Crystal  Symmetry  Case  Method  Remark  Result  measured
YUO4  P4/mmm  +2.4% biaxial strain in the (001) plane  r2SCAN  -  largest local spin magnetic moment μ_spin 0.986 μB; strain energy 21.62 meV/atom; mean biaxial stress (tension positive) 11.03 GPa  -
Cs3MnO4  I-42m  -  PBEsol  -  largest local spin magnetic moment μ_spin 1.584 μB  -
TiMnO3  R3c  -  r2SCAN  not the ground state  largest local spin magnetic moment μ_spin 4.477 μB  ordered moment 3.9 μB (for Mn, 2 K, neutron diffraction)
Gd2CN2O2  P-3m1  -  OFR2  -  largest local spin magnetic moment μ_spin 6.646 μB  -
Rb2CuNiCl6  P-3m1  -  PBEsol+SOC  -  largest local spin magnetic moment μ_spin 1.445 μB; maximum absolute site-resolved orbital moment m_orb 0.147 μB  -
Ca3Fe2PbO9  P-3m1  -  HSE06  -  largest local spin magnetic moment μ_spin 3.250 μB  -
Cr3AgSe8  C2/m  spins ferromagnetic  HSEsol  -  largest local spin magnetic moment μ_spin 3.215 μB  -
Mg2MnAs2O8  P-1  -  AM05  -  largest local spin magnetic moment μ_spin 4.566 μB  -
BaSc2FeO6  R-3  -  LAK  -  largest local spin magnetic moment μ_spin 1.908 μB  -
KNaMnCl6  C2  spins parallel  PBEsol  -  largest local spin magnetic moment μ_spin 2.673 μB  -
U2Cu2In  P4/mbm  -  PBEsol  not the ground state; doubtful  largest local spin magnetic moment μ_spin 2.130 μB  -
Ba2CoZnO2S2  P3m1  +3.6% biaxial strain in the (0001) plane  LDA+U  -  largest local spin magnetic moment μ_spin 2.615 μB  -